Simulation summary

crystal & symmetry & case & functional & remark & result & lab value \\
\hline
TiIrCu & Cmcm & at 5 GPa & PET-OMAD-S (machine-learned potential) & - & mean atomic volume 13.4 Å3/atom & - \\
potassium calcium zinc telluride (K$_2$CaZn$_2$Te$_4$) & C2/m & - & HSE & - & computed direct gap E$_g$,dir 2.159 eV & - \\
potassium cadmium thorium sulfide (K$_2$CdThS$_4$) & P2/m & - & rev-vdW-DF2 & - & computed VBM–CBM gap 2.01 eV & - \\
ordered W$_{1.5}$Mo$_{1.5}$Al & R32 & - & SCAN & - & mean atomic volume 15.0 Å3/atom & - \\
L12 VNi$_3$ & Pm$\bar{3}$m & - & r²SCAN & - & mean atomic volume 11.0 Å3/atom & VNi3 (I4/mmm): volume 11.31 Å³/atom (diffraction) \\
SrMg2H6 & P4/mmm & - & PET-OMAD-S (machine-learned potential) & - & mean atomic volume 12.5 Å3/atom & - \\
ordered Ba$_{0.5}$Ca$_{0.5}$SnO$_3$ & Imm2 & - & GGA-PBEsol & - & mean atomic volume 13.3 Å3/atom & - \\
platinum cobalt oxide (PtCoO$_2$) & R$\bar{3}$m & +3% biaxial strain in the (10-10) plane & r2SCAN+SOC & - & Fermi-surface average of v$_F$ 5.494 10⁵ m/s; strain energy per atom 30.80 meV/atom; avg. in-plane stress (+ = tension) 15.32 GPa & - \\
ordered Ta$_{0.5}$Nb$_{0.5}$Co$_2$Al$_3$ & I4/mmm & - & HISS & - & computed VBM–CBM gap 0.00 eV & - \\
In2GaAl2As5 & I-4m2 & on the lattice of In2GaAl2P5 & TPSSh & - & computed direct gap E$_g$,dir 1.745 eV & - \\
tetragonal germanium disulfide & I$\bar{4}$2d & - & HSE06+D3(BJ) & - & computed direct gap E$_g$,dir 3.931 eV & - \\
In$_5$Ga$_2$P$_5$As$_2$ & R3m & +0.75% biaxial strain in the (0001) plane & RS-DDH & - & computed direct gap E$_g$,dir 0.680 eV & - \\
AlNbO4 & Cmmm & +2% biaxial strain in the (100) plane & DD-r2SCANH & - & computed VBM–CBM gap 3.76 eV & - \\
lithium peroxide & C2/m & -2.4% uniaxial strain along [010] & GAM & - & strain energy per atom 1.900 meV/atom; axial stress under uniaxial loading (tensile positive) -2.179 GPa & - \\
Ge$_5$C$_3$ & R3m & - & rev-vdW-DF2 & doubtful: it includes the strain energy of another functional's geometry & formation enthalpy 0.47 eV atom⁻¹ & - \\
ZrTiGe2Si2 & C2/m & - & AM05 & doubtful: it includes the strain energy of another functional's geometry & formation enthalpy -0.42 eV atom⁻¹ & - \\